We ran SevenNet-0 (machine-learned potential) on HfCu2Al in P63/mmc and found that its atomic volume is 15.4 Å3/atom.
We ran r2SCAN on BeCu2GeSe4 in I-4, tetragonal and found that its max. Γ phonon freq. (computed cell) is 468.0 cm⁻¹.
When CdZn5S4Se2 in P3m1, trigonal is calculated with r2SCAN, the atomic volume is 21.5 Å3/atom.
When TiRhAg2Al8 in P422, tetragonal is calculated with r2SCAN+D3(BJ)-ATM, the density of states N(E) averaged over approximately E_F ± 0.4 eV is 0.418 states/eV per atom.
When GaAl4PSb4 in R3m (+1% biaxial strain in the (0001) plane) is calculated with r2SCAN (remark: without LO-TO splitting), the ω_max(Γ) is 419 cm⁻¹.
When Fe3CoNi in Cmcm, orthorhombic is calculated with SOGGA (remark: doubtful: the cell and its end members may not have kept one structure), the ΔH_mix relative to Fe3Co2 (Fmmm) and Fe3Ni2 (Fmmm) is 47.06 meV per atom.
When Mg2MnHgTe4 in P3m1, trigonal is calculated with TASK (remark: not the ground state), the direction-averaged hole mass m_h (harmonic mean) is 0.346 mₑ and the maximum spin magnetic moment on a single atom is 4.572 μB.
We ran HSE06 on Sr3SnS4 in Pmm2, orthorhombic (at 6 GPa) and found that its volumetric mass density is 4.317 g/cc, its ⟨d_NN⟩ is 2.841 Å and its average first-shell bond length around the Sr site is 3.199 Å.
Experimentally, Cs2PtCl6 (Fm-3m) has a volume of 29.35 Å³/atom (diffraction). We ran PBEsol on vacancy-ordered double perovskite Cs2PtCl6 and found that its atomic volume is 29.3 Å3/atom.
When Ba2Au2CoO2Se2 in I4/mmm, tetragonal (on the lattice of Ba2Ag2CoO2Se2) is calculated with r2SCAN (remark: doubtful: a control may not isolate what it is meant to, or may not be quite as described), the density of states N(E) averaged over approximately E_F ± 0.2 eV is 0.232 states/eV per atom, the spin polarization around the Fermi energy is -80.37 % and the maximum spin magnetic moment on a single atom is 2.525 μB.
We ran PBEsol on LaInAlGe2 in P3m1, trigonal (on the lattice of SrInAlGe2) and found that its density of states N(E) averaged over approximately E_F ± 0.2 eV is 0.464 states/eV per atom, its unscreened plasma energy averaged over polarisation directions is 4.030 eV, its c-axis Drude plasma frequency is 2.903 eV, its ρ × λ (directional average) is 18.18 10⁻¹⁶ Ω m², its in-plane ρλ product is 14.94 10⁻¹⁶ Ω m² and its bulk resistivity × MFP, c direction is 32.19 10⁻¹⁶ Ω m².
We ran PET-OMat-S (machine-learned potential) on V6AlSn in Amm2, orthorhombic (remark: without LO-TO splitting) and found that its ω_max(Γ) is 350 cm⁻¹.
When Sn2PtSSe5 in P3m1, trigonal (at 6 GPa) is calculated with r2SCAN+rVV10, the volumetric strain is -11.60 %.
When Ti8Mo2NiPt in I4/mmm, tetragonal (+1.5% biaxial strain in the (100) plane) is calculated with HSE06, the density of states N(E) averaged over approximately E_F ± 0.4 eV is 0.980 states/eV per atom, the strain energy is 4.227 meV per atom and the average of the two in-plane principal stresses (tension taken as positive) is 2.248 GPa.
We ran rMS-RPBEl on ScHf3Ta2 in P-62m, hexagonal and found that its atomic volume is 20.9 Å3/atom.
When Mg2PtAl in P63/mmc is calculated with r2SCAN-L, the E_form is -0.70 eV per atom.